First-principles data

cubic TaKO3 was studied in PET-OMat-S (machine-learned potential), where its volume equals 13.1 Å³/atom. As measured, it has a volume of 12.69 Å³/atom (298 K, diffraction).

ZrOs (space group Pm-3m) was studied in PET-MAD-S 1.6 (machine-learned potential), where its longitudinal speed of sound in a polycrystal equals 4.530 km/s, its transverse speed of sound in a polycrystal equals 2.372 km/s and its elastic Debye temperature equals 304.2 K.

hcp Zn (+1.2% strain applied along the [11-20] axis) was studied in rev-vdW-DF2, where its volume equals 15.3 Å³/atom. Experiment gives unstrained Zn (P63/mmc) a volume of 15.21 Å³/atom (diffraction).

2H-ZnS ((0001)-plane biaxial strain: +2.25%) was studied in PBEsol, where its volume equals 19.8 Å³/atom. As measured, unstrained ZnS (P63mc) has a volume of 19.81 Å³/atom (diffraction).

Within PET-MAD-S 1.6 (machine-learned potential), Si2P2O (space group Cmc2_1, no. 36) is found to have a bulk modulus of 38 GPa.

Within SevenNet-l3i5 (machine-learned potential), WVN (space group R3m) is found to have an elastic constant C44 of 24.97 GPa, a Poisson's ratio (Hill average) of 0.428, a longitudinal speed of sound in a polycrystal of 5.095 km/s, a transverse speed of sound in a polycrystal of 1.804 km/s and an elastic Debye temperature of 270.8 K.

CsCl-type AgMg was studied in PBEsol (remark: without LO-TO splitting), where its highest zone-center phonon frequency equals 209 cm-1.

Within PBEsol on HSE06 bands + spin-orbit coupling, berndtite (SnS2) (space group P-3m1, no. 164) (-0.75% strain applied along the [1-100] axis) is found to have an electron mobility at 300 K (mean over directions) of 88.54 cm²/(V s), an electron mobility at 300 K (along the stress) of 60.02 cm²/(V s), an electron mobility at 300 K (across the stress, on average) of 102.8 cm²/(V s), a hole mobility at 300 K (mean over directions) of 16.22 cm²/(V s), a hole mobility at 300 K (along the stress) of 6.414 cm²/(V s) and a hole mobility at 300 K (across the stress, on average) of 21.13 cm²/(V s). In the lab, SnS2 (P-3m1) shows an electron mobility of 18 cm²/(V s) (Hall mobility, n-type).

Within PBEsol, ordered Ta0.5Nb0.5Si (space group P-6m2, no. 187) is found to have a lowest optical phonon at the zone centre (negative if imaginary) of 84.25 cm⁻¹.

ordered Hf0.25Zr0.75C (space group Pm-3m, no. 221) was studied in PET-OMAD-S (machine-learned potential), where its volume equals 12.6 Å³/atom.

TiPt2Al (space group P4mm) was studied in PBEsol, where its resistivity times mean free path, ρλ (mean over directions) equals 17.20 10⁻¹⁶ Ω m², its resistivity times mean free path, ρλ (in the basal plane) equals 23.87 10⁻¹⁶ Ω m², its resistivity times mean free path, ρλ (along c) equals 11.04 10⁻¹⁶ Ω m² and its Poisson's ratio (Hill average) equals 0.380.

Within r²SCAN, Cu2O (space group Pn-3m) (+1% uniaxial strain along [001]) is found to have an energy relative to the unstrained cell of 0.571 meV/atom and a uniaxial stress, positive in tension of 0.431 GPa.

Within PBE, HgBeS2 (space group R3m, no. 160) (+2.4% strain applied along the [0001] axis) is found to have a calculated band gap of 0.73 eV.

TaMo2 (space group P-3m1) was studied in PBEsol, where its resistivity times mean free path, ρλ (mean over directions) equals 7.368 10⁻¹⁶ Ω m², its resistivity times mean free path, ρλ (in the basal plane) equals 7.649 10⁻¹⁶ Ω m², its resistivity times mean free path, ρλ (along c) equals 6.864 10⁻¹⁶ Ω m², its Poisson's ratio (Hill average) equals 0.318, its longitudinal speed of sound in a polycrystal equals 5.562 km/s and its transverse speed of sound in a polycrystal equals 2.873 km/s.

Within r²SCAN, Ru2Ge3 (space group I4/mmm, no. 139) is found to have a net magnetic moment of 0.26 μB/atom.

Within WC, BAl2As2Sb (space group I-4m2, no. 119) (remark: doubtful: the gap is so narrow that the bands may be crossed or inverted) is found to have a calculated band gap of 0.12 eV.

GaAuLa (space group P6_3/mmc, no. 194) was studied in r²SCAN+D3(BJ)-ATM (remark: without LO-TO splitting), where its highest zone-center phonon frequency equals 177 cm-1.

CaC2-type BaO2 (+2.4% biaxial strain parallel to (001), zero out-of-plane strain) was studied in PBEsol (remark: doubtful), where its shortest distance from Ba to its first shell of neighbours equals 2.636 Å.

AlGa2BN4 (space group P-42m, no. 111) ((001)-plane biaxial strain: +2.25%) was studied in PBEsol on HSE06 bands + spin-orbit coupling, where its electron mobility at 300 K (mean over directions) equals 986.9 cm²/(V s), its electron mobility at 300 K (in the strained plane, on average) equals 994.4 cm²/(V s), its electron mobility at 300 K (normal to the strained plane) equals 971.9 cm²/(V s), its hole mobility at 300 K (mean over directions) equals 58.17 cm²/(V s), its hole mobility at 300 K (in the strained plane, on average) equals 57.06 cm²/(V s) and its hole mobility at 300 K (normal to the strained plane) equals 60.39 cm²/(V s).

alpha-Zr (space group P63/mmc) (at 1.5 GPa) was studied in PBEsol (remark: without LO-TO splitting), where its highest zone-center phonon frequency equals 169 cm-1.

cooperite (PtS) (+1% strain along the [001] axis, no transverse cell relaxation) was studied in PBEsol, where its mean distance to the nearest neighbour equals 2.315 Å, its shortest distance from S to its first shell of neighbours equals 2.315 Å and its longest distance from S to its first shell of neighbours equals 2.315 Å.

WGeSi (space group P4/nmm, no. 129) was studied in PET-OMat-S (machine-learned potential), where its shear modulus (Hill average) equals 129.2 GPa, its Young's modulus (Hill average) equals 311.8 GPa, its elastic constant C11 equals 311.6 GPa, its elastic constant C12 equals 135.8 GPa, its elastic constant C13 equals 87.88 GPa and its elastic constant C33 equals 345.6 GPa.

AlScP2 (space group P-4m2, no. 115) was studied in PBEsol (remark: without LO-TO splitting), where its highest zone-center phonon frequency equals 385 cm-1.

ZrHf2B6 (space group R-3m, no. 166) was studied in PBEsol, where its density of states within about 0.4 eV of the Fermi level equals 0.090 states/eV per atom, its shear modulus (Hill average) equals 249.3 GPa, its Young's modulus (Hill average) equals 567.0 GPa, its highest zone-centre vibration of the computed cell equals 808.4 cm⁻¹, its energy of mixing from HfB2 and ZrB2 in the P6/mmm structure equals 0.611 meV/atom and its Poisson's ratio (Hill average) equals 0.137.